Calculated properties

Formula & Space group & Case & Method & Remark & Result & measured \\
\hline
Ti$_4$Mo$_2$NiRh & P4/mmm, no. 123 & - & DFT (r2SCAN) & - & ρ$_{calc}$ 7.681 g/cm³; average nearest-neighbor distance 2.674 angstrom; average distance from Ni to its 8 nearest neighbors 2.673 angstrom; average distance from Rh to its 8 nearest neighbors 2.676 angstrom & - \\
Sn$_3$Ge$_4$Si$_5$ & Pm, no. 6 & neutral vacant Si site (site 5 of 5), supercell size: 24 atoms & DFT (r2SCAN) & - & average nearest-neighbor outward relaxation at the defect site -0.572 angstrom; largest atomic shift in the host crystal 2.168 angstrom & - \\
Mg3RhPt2In3 & P-62m & - & PET-OMat-S (machine-learned potential) & - & V/N 18.6 Å^3/atom & - \\
Hf$_2$PtS$_4$Se$_2$ & P3m1, no. 156 & substitutional As on the Se site (next to 3 Hf), 12.5% As doping & DD-r²SCANH & - & theoretical max. energy gap near E$_F$ 0.432 eV; theoretical energy separation between the highest filled and lowest empty states 0.000 eV & - \\
(101)-oriented Mg$_3$Au$_2$In surface & P4/mmm, no. 123 & 9.5 Å thick layer & DFT (PBEsol) & doubtful & mean density of states in a window of roughly ±0.2 eV centred on E$_F$ 0.343 states/eV per atom & - \\
(001)-oriented LaIn$_3$Bi$_2$ surface & C2/c, no. 15 & 13.8 Å thick layer & r²SCAN+SOC & doubtful & mean density of states in a window of roughly ±0.2 eV centred on E$_F$ 0.395 states/eV per atom & - \\
Hf$_2$Sn$_2$S$_5$Se$_3$ & P3m1, no. 156 & substitutional As on the S site (site 4 of 5), 1 of 15 replaced & r²SCAN+D3(BJ)-ATM & doubtful: the moment doesn't fit the electron count, so bands are partly filled on this k-mesh & M$_{tot}$ per cell 0.751 Bohr magnetons; maximum spin magnetic moment on a single atom 0.126 Bohr magnetons & - \\
half-Heusler MnPtSn & - & - & DFT (PBEsol) & - & V/N 19.1 Å^3/atom & volume = 20.48 Å³/atom (diffraction) \\
Cs$_2$FeF$_6$ & P$\bar{3}$m1, no. 164 & - & DFT (r2SCAN) & - & V/N 18.1 Å^3/atom & - \\
BaCaFeN$_2$ & C2/m, no. 12 & - & DFT (PBEsol) & not the ground state & softest optical mode frequency at q = 0 (negative if unstable) 75.14 cm^-1 & - \\
KAgInCl6 & C2 & - & DFT (r2SCAN) & - & V/N 29.3 Å^3/atom & - \\
Pt$_5$Ga$_3$ & Pbam, no. 55 & - & DFT-LDA & - & theoretical bandgap energy 0.00 eV & - \\
Ni$_{10}$Sn$_3$ & P6$_3$/m, no. 176 & - & DFT-LDA & doubtful: it includes the strain energy of another functional's geometry & formation energy per atom -0.11 eV per atom & - \\
(110)-oriented TiTa$_2$NbC$_4$ surface & P4mm, no. 99 & 4.4 Å thick layer & HSEsol & - & theoretical bandgap energy 0.00 eV & - \\
Cs$_2$PaF$_7$ & C2/c, no. 15 & neutral H interstitial, supercell size: 40 atoms & PBEsol0 & - & theoretical max. energy gap near E$_F$ 5.045 eV; theoretical energy separation between the highest filled and lowest empty states 5.045 eV; M$_{tot}$ per cell 1 Bohr magnetons & - \\
ZrNb2C2 & Immm & (100) surface, 9.7 Å film & DFT (r2SCAN) & - & surface energy 3.22 J/m2 & - \\
(100)-oriented TaPd$_2$Cu surface & I4/mmm, no. 139 & 7.7 Å thick layer & DFT (PBEsol) & - & surface energy 2.42 J/m2 & - \\
LaBiO$_2$IBr & Imm2, no. 44 & - & evGW0@r²SCAN & - & theoretical bandgap energy 3.36 eV & - \\
GeSi$_8$C & Cm, no. 8 & neutral Ge antisite on the Si site (site 3 of 8), 60-atom cell, chemical potentials of the pure elements & PET-OMAD-S (machine-learned potential) & - & E$_{form}$ 0.07 eV & - \\
Mg$_6$Zn$_2$SeS$_5$Te$_2$ & Fmm2, no. 42 & - & SevenNet-0 (machine-learned potential) & - & V/N 25.2 Å^3/atom & - \\
Ti3Ta2Ru4Co & P4mm & - & OFR2 & - & mean density of states in a window of roughly ±0.4 eV centred on E$_F$ 0.897 states/eV per atom & - \\
Ti$_{10}$PtSb$_5$ & I422, no. 97 & neutral vacant Ti site (6-fold site), 32-atom cell, chemical potentials of the pure elements & DFT (PBEsol) & - & E$_{form}$ 1.86 eV & - \\
Hf$_2$SnS$_5$Se & - & isolated sheet & DFT-LDA & - & ionisation energy 6.46 eV & - \\
HfTi$_3$Ge$_2$Si$_6$ & C2, no. 5 & substitutional As on the Ge site (10-fold site), 1 of 6 replaced & SOGGA11 & doubtful: it includes the strain energy of another functional's geometry & substitution energy -0.45 eV & - \\